First-principles data

PBE gives BaYbPBr in R3m (remark: doubtful) a direction-averaged hole mass mh (harmonic mean) of 0.714 m_0.
LDA gives KRbAgAlF6 in F-43m (remark: doubtful) a direction-averaged hole mass mh (harmonic mean) of 5.376 m_0 and an ω_max(Γ) of the simulation cell of 587.5 cm^-1.
r²SCAN predicts that GeBi2Te4 in R3m has a direction-averaged hole mass mh (harmonic mean) of 0.384 m_0.
rSCAN gives the indium gallium aluminum nitride InGaAl4N6 in Cm (remark: doubtful) a direction-averaged hole mass mh (harmonic mean) of 0.930 m_0.
LDA predicts that the indium aluminum phosphide In4AlP5 in R3m has a direction-averaged hole mass mh (harmonic mean) of 0.148 m_0.
PBE predicts that NaLi3S6 in Cm has a direction-averaged hole mass mh (harmonic mean) of 1.556 m_0.
optB88-vdW predicts that WMoSe3Te in Pmn2_1 has a direction-averaged hole mass mh (harmonic mean) of 1.015 m_0.
GLLB-SC gives Sn2PtS2Se4 in Cm a direction-averaged hole mass mh (harmonic mean) of 0.384 m_0.
WC gives ilmenite CdSnO3 in R-3 (remark: doubtful) a direction-averaged hole mass mh (harmonic mean) of 2.608 m_0.
MS2 predicts that the lithium tantalum niobium oxide Li2TaNbO6 in Fm-3m (remark: doubtful) has a direction-averaged hole mass mh (harmonic mean) of 1.619 m_0.
PBE+D3(BJ) predicts that a two-dimensional structure of CdI2-type HfSe2 (3 ML) (remark: doubtful) has a direction-averaged hole mass mh (harmonic mean) of 0.179 m_0.
LDA gives the barium tin lead sulfide Ba2SnPbS4 in P2_1 a direction-averaged hole mass mh (harmonic mean) of 0.604 m_0 and a ΔH_mix relative to BaSnS2 (P21/c) and BaPbS2 (P21/c) of 3.664 meV atom⁻¹.
vdW-DF2 predicts that 2H-WS2 in P63/mmc has a direction-averaged hole mass mh (harmonic mean) of 0.744 m_0. Experimentally, WS2 (single layer, P63/mmc) has a hole mass of 0.4 m_e (monolayer, film, 110 K, ARPES).
GLLB-SC predicts that the tungsten molybdenum telluride WMoTe4 in Cm has a direction-averaged hole mass mh (harmonic mean) of 1.480 m_0.
LDA gives a two-dimensional structure of indium gallium telluride In3GaTe4 in Pm (layer number N = 1) a direction-averaged hole mass mh (harmonic mean) of 3.023 m_0.
PBEsol gives Mg4Si3GeN8 in P1 a direction-averaged hole mass mh (harmonic mean) of 1.553 m_0.
PBEsol predicts that NaLaHfZrO6 in Cm (remark: doubtful) has a direction-averaged hole mass mh (harmonic mean) of 1.887 m_0.
PBEsol gives BaTeS2 in P-42_1m (remark: doubtful) a direction-averaged hole mass mh (harmonic mean) of 1.000 m_0.
r²SCAN gives GaBP2 in R3m a direction-averaged hole mass mh (harmonic mean) of 0.259 m_0.
r2SCAN+rVV10 predicts that the indium aluminum oxide In3AlO6 in R3 has a direction-averaged hole mass mh (harmonic mean) of 2.676 m_0.
PBEsol gives the magnesium zinc oxide Mg4ZnO5 in I4/mmm a direction-averaged hole mass mh (harmonic mean) of 0.828 m_0, a shear modulus (VRH average) of 113.5 GPa, a Young's modulus (Voigt–Reuss–Hill average) of 277.3 GPa, an elastic tensor component C11 of 328.3 GPa and an elastic tensor component C12 of 63.86 GPa.
PBE gives a two-dimensional structure of HfSSe in P3m1 (2 ML) a direction-averaged hole mass mh (harmonic mean) of 0.218 m_0.
PBE+D3(BJ) gives a sheet of 3R-MoSe2 in R3m (1 layer) a direction-averaged hole mass mh (harmonic mean) of 0.665 m_0.
r²SCAN gives the lithium tantalum niobium oxide Li4Ta3NbO12 in R3 a direction-averaged hole mass mh (harmonic mean) of 3.044 m_0 and a ΔH_mix relative to LiNbO3 (R3c) and LiTaO3 (R3c) of 1.426 meV atom⁻¹.
PBE gives KMgZn3AsO3 in Amm2 (remark: doubtful) a direction-averaged hole mass mh (harmonic mean) of 0.319 m_0.
mBJ gives KLi4TaO5 in P-1 (remark: doubtful) a direction-averaged hole mass mh (harmonic mean) of 2.774 m_0.
PBEsol gives Ga7As2P2Sb3 in P1 (remark: doubtful: the gap is so narrow that the bands may be inverted) a direction-averaged hole mass mh (harmonic mean) of 0.056 m_0.
LDA+U predicts that Lu2VAsO8 in I-4m2 (remark: doubtful) has a direction-averaged hole mass mh (harmonic mean) of 5.524 m_0.
r²SCAN predicts that beta-TeO2 in Pbca (remark: doubtful) has a direction-averaged hole mass mh (harmonic mean) of 0.914 m_0.
LDA predicts that a two-dimensional structure of trigonal SbI3 (layer number N = 1) has a direction-averaged hole mass mh (harmonic mean) of 1.072 m_0.
PBEsol predicts that In4P3Sb in I-42m (remark: doubtful: the gap is so narrow that the bands may be inverted) has a direction-averaged hole mass mh (harmonic mean) of 0.054 m_0.
PBE predicts that MgCdHgZnTe4 in C2 has a direction-averaged hole mass mh (harmonic mean) of 0.160 m_0 and a ΔH_mix relative to Cd2HgZnTe4 (I-4) and Mg2HgZnTe4 (I-4) of 1.213 meV atom⁻¹.